Calculated properties

Within r2SCAN+U+rVV10, Bi2MnGaO6 (Pc) is found to have a V/N of 13 Å^3/atom.
CoPO3F (P63mc) was studied in r2SCAN+rVV10, where its formation energy per atom equals -2.2 eV atom⁻¹.
Within DFT (r2SCAN), LiBi(BO3)2 (R-3) is found to have a calculated minimum direct band gap of 2.43 eV.
PdGa2Te4 (I4/m) (ISPIN = 1) was studied in DFT (r2SCAN), where its formation energy per atom equals -0.4 eV atom⁻¹.
Within G₀W₀@r2SCAN, cubic strontium hafnate (Pm-3m) (start: r²SCAN) is found to have a min. Eg^dir (G0W0, r2SCAN start) of 6.37 eV and an energy difference between the lowest direct and fundamental quasiparticle gaps (G₀W₀, r²SCAN starting point) of 0.32 eV. Measurements on SrHfO3 (Pnma) find a band gap of 6.1 eV (film, spectroscopic ellipsometry).
Be3Al2C3 (P6_3/mmc) was studied in DFT (r2SCAN), where its magnetic moment equals 0.0 μB/atom.
Within r2SCAN+rVV10, Fe4AlSi5 (Pmma) is found to have a magnetic moment of 0.0 μB/atom.
Within r2SCAN+rVV10, ordered K0.2Li0.8Br (R-3m) is found to have a calculated density of 3.41 g cm⁻³, an energy above the lowest-energy combination of other phases of 30 meV/atom and a cohesive energy Ec of 3.24 eV atom⁻¹.
Within DFT (r2SCAN), EuRhSn2 (Cmcm) is found to have a V/N of 23 Å^3/atom.
Within DFT-PBE, CsTcO4 (cesium pertechnetate) (I4_1/a) is found to have a magnetic moment of 0.0 μB/atom.
Within DFT (r2SCAN), Bi2GeTeO8 (P-1) is found to have a V/N of 12 Å^3/atom.
Mg3Ni2Sb (Fd-3m) was studied in DFT (r2SCAN), where its magnetic moment equals 0.0 μB/atom.